Calculations on Pb$_2$FeOsO$_6$ in I4/m with r2SCAN+U yield a calculated density of 10.10 g/cm3.
Calculations on Rb$_2$PtS$_2$ in Immm with r2SCAN yield a mean atomic volume of 26 Å³/atom. When it is measured, the volume is 26.33 Å³/atom (diffraction).
Calculations on Ba$_2$Cd$_2$Bi$_2$Te in R$\bar{3}$m with PBE yield a mean atomic volume of 38 Å³/atom.
With r2SCAN+U, we obtain for FeB$_3$O$_6$ in P6$_3$/mmc a ΔH$_f$ of -2.3 eV/atom.
Calculations on CuSbF$_7$ in Imma with PBE yield a mean atomic volume of 18 Å³/atom.
With PBE force theorem, mean field, we obtain for hexagonal Laves phase TiFe$_2$ (transition: Curie) a Curie temperature T$_C$ in the mean-field approximation (force theorem) of 1198 K.
With HSE06, we obtain for half-Heusler TiRhBi a calculated minimum direct energy gap of 2.06 eV.
Calculations on KCoCl$_3$ in R$\bar{3}$c with r2SCAN+U yield a mean atomic volume of 23 Å³/atom.
Calculations on Cs$_2$TiVF$_6$ in C2/m with r2SCAN+U (remark: the magnetic order is undecided) yield a magnetic moment per atom of 0.1 Bohr magnetons per atom.
With HSE06+D3, we obtain for TlSbSe$_2$ in P2$_1$/m a calculated VBM–CBM gap of 0.8 eV. In the lab, TlSbSe2 (monoclinic, P21) shows a band gap of 0.82 eV (single crystal).
Calculations on Ta$_3$CAs in Cmcm with r2SCAN yield a calculated density of 14.27 g/cm3, a decomposition energy ΔE$_d$ (compound minus competing phases) of 111 meV atom⁻¹, a cohesive energy E$_c$ of 7.43 eV/atom and a density of states at the Fermi energy of 0.39 per eV per atom.
Calculations on KMo2Se2 in P-6m2 with r2SCAN yield a mean atomic volume of 27 Å³/atom.
Calculations on Mg2Ni3Bi in P-3m1 with r2SCAN yield a mean atomic volume of 15 Å³/atom.
Calculations on YGaWO$_6$ in P312 with r2SCAN yield a ΔH$_f$ of -2.7 eV/atom.
With r2SCAN, we obtain for Pb5Ta2O8I4 in P1 a magnetic moment per atom of 0.0 Bohr magnetons per atom.
With PBE, we obtain for V$_5$Ga$_2$Ge in I4/mcm (spin-restricted) a modulus of rigidity of 86 GPa and a Young's modulus E of 219 GPa.